Computed values

Q: What does r2SCAN give for the (001) surface of Zr3Be4H (Imm2)?
A: The surface energy is 1.73 J m-2.

Q: What does r2SCAN+rVV10 give for ordered Ba0.2Ca0.8Te (I4/m, no. 87)?
A: The mean atomic volume is 34.3 Å³ per atom.

Q: What does r2SCAN+rVV10 give for ThNI (R-3m)?
A: The calculated VBM–CBM gap is 2.03 eV.

Task: estimate the RPBE result for LuOsGe(11-21) (P-62m, no. 189).
Answer: ΔE_N (RPBE) -0.71 eV

Q: What does r2SCAN+rVV10 give for ZrTiGe (I4/mmm, no. 139)?
A: The calculated VBM–CBM gap is 0.00 eV.

Task: estimate the r2SCAN result for dolomite-type MgSn(BO3)2.
Answer: total magnetic moment per atom 0.00 μB per atom

Task: estimate the r2SCAN+rVV10 result for a (102) slab of CaNiN (calcium nickel nitride) (P4_2/mmc, no. 131) (spin-unpolarized).
Answer: surface energy 1.72 J m-2

Experiment gives AgAlS2 (chalcopyrite, I-42d) a density of 3.94 g/cm³.
Q: What does r2SCAN+rVV10 give for AgAlS2 (P3m1)?
A: The calculated density is 4.56 g/cc, the formation energy with respect to competing phases is 53 meV atom⁻¹ and the cohesive energy (E_coh) is 4.11 eV atom⁻¹.

Task: estimate the r2SCAN+rVV10 result for TlAlF6 (P4_2/m, no. 84).
Answer: calculated density 6.59 g/cc, formation energy with respect to competing phases 95 meV atom⁻¹ and cohesive energy (E_coh) 4.32 eV atom⁻¹

Q: What does VASP (HSE06 single points, Freysoldt) give for a four-coordinate vacancy with one Y neighbor in the polar phase of HfO2 at a relative chemical potential Δμ(O) of −2 eV?
A: The thermal ionization energy of the first trapped electron is 2.32 eV and the relaxation energy E_rel of the first electron is 1.32 eV.

Q: What does LDA give for La3Mg3Ni2Au (P-62m) (compare: mixture)?
A: The V_LDA is 21.50 Å³ per atom and the LDA formation energy is -0.382 eV atom⁻¹.

Task: estimate the r2SCAN result for Na2PtH6 (P6_3mc, no. 186).
Answer: E_f -0.41 eV atom⁻¹

Q: What does r2SCAN give for CsBe2F5 (P4_132, no. 213)?
A: The total magnetic moment per atom is 0.00 μB per atom.

Task: estimate the HSE06 multiphonon and radiative capture in SRH statistics result for Ba in 400 nm of Ga20In16N36, doped to 1e17 cm⁻³.
Answer: log10 of the trap-assisted (SRH) recombination lifetime -8.77 s

Task: estimate the r2SCAN+rVV10 result for Sr2CuSi (P6_3/mmc, no. 194).
Answer: calculated density 3.55 g/cc, cohesive energy (E_coh) 3.56 eV atom⁻¹ and D(E_F) 0.659 per eV per atom

Q: What does r2SCAN+rVV10 give for CoIrCl6 (F222, no. 22)?
A: The calculated density is 3.53 g/cc, the formation energy with respect to competing phases is 34 meV atom⁻¹ and the cohesive energy (E_coh) is 3.38 eV atom⁻¹.

Q: What does r2SCAN give for TiCu2Si2 (Immm)?
A: The total magnetic moment per atom is 0.00 μB per atom.

Q: What does r2SCAN+rVV10 give for a (103) slab of MoN2 (molybdenum dinitride) (I-42d, no. 122)?
A: The surface energy is 0.99 J m-2.

Task: estimate the G0W0@r2SCAN, before the exciton result for gahnite (zinc aluminate).
Answer: calculated fundamental gap from G0W0 without electron–hole interaction 7.21 eV

Q: What does VASP (PBEsol with hybrid band edges) give for gallium-doped germanium grown at 900 °C with a dopant concentration of 10^19.3 cm⁻³?
A: The common logarithm of the number of holes per cubic centimeter is 19.30 and the dopant supersaturation is -0.802 eV.

Q: What does PET-MAD, on structures that it relaxed and DFT didn't give for Ni3OsIr2Pt2(104) (P4/mmm, no. 123) (remark: on (104), nearest to Ir and Ni)?
A: The MLIP energy of adjacent coadsorbed N2 fragments (MLIP-relaxed structures) is 1.35 eV.

Task: estimate the HSE06 configuration-coordinate curves (equal parabolas), with PBE+U band edges corrected to HSE06 result for Al17Ga13In6N36 containing mercury as an impurity.
Answer: activation energy for hole capture 0.637 eV

Task: estimate the r2SCAN+rVV10 result for PaIn3 (Pm-3m, no. 221).
Answer: total magnetic moment per atom 0.00 μB per atom

Q: What does r2SCAN give for ordered Na0.5Li0.5TaO3 (R3, no. 146)?
A: The calculated VBM–CBM gap is 3.93 eV.

Task: estimate the PBEsol result for CaLu2O4 (Fd-3m, no. 227).
Answer: calculated VBM–CBM gap 3.65 eV

Experiment gives Li2CdGeSe4 (Pna21) a band gap of 2.5 eV (powder, diffuse reflectance).
Q: What does HSE06 give for Li2CdGeSe4 (I-4, no. 82)?
A: The calculated smallest valence-to-conduction band separation at the same k-point is 2.84 eV.

Task: estimate the r2SCAN result for BaNiSn(010) (Pnma, no. 62) (spin-unpolarized).
Answer: surface energy 0.39 J m-2

Q: What does r2SCAN give for ZrCuGa (P6_3/mmc, no. 194)?
A: The mean atomic volume is 16.5 Å³ per atom.

Task: estimate the r2SCAN result for KNaMg2H6 (Fm-3m).
Answer: mean atomic volume 11.9 Å³ per atom

Task: estimate the vdW-DF-cx result for ThSe3 (thorium triselenide) (P2_1/m, no. 11).
Answer: E_f -1.35 eV atom⁻¹

Q: What does band alignment in G0W0 (on r2SCAN's bands) give for the (11-20) surface of LiNbO3-type ZnSnO3 (R3c)?
A: The quasiparticle ionisation energy (IE) from G_0W_0 is 9.13 eV and the G0W0 electron affinity of the most stable surface is 5.50 eV.

Q: What does HSE06 with PBE spin-orbit shift and PBE potential alignment give for ZnSe on Ga3InAs4 at −0.5% strain, cation first (remark: positive if it keeps its carrier in the second material)?
A: The valence band edge offset is 1.20 eV and the conduction band offset (CBO) is 0.159 eV.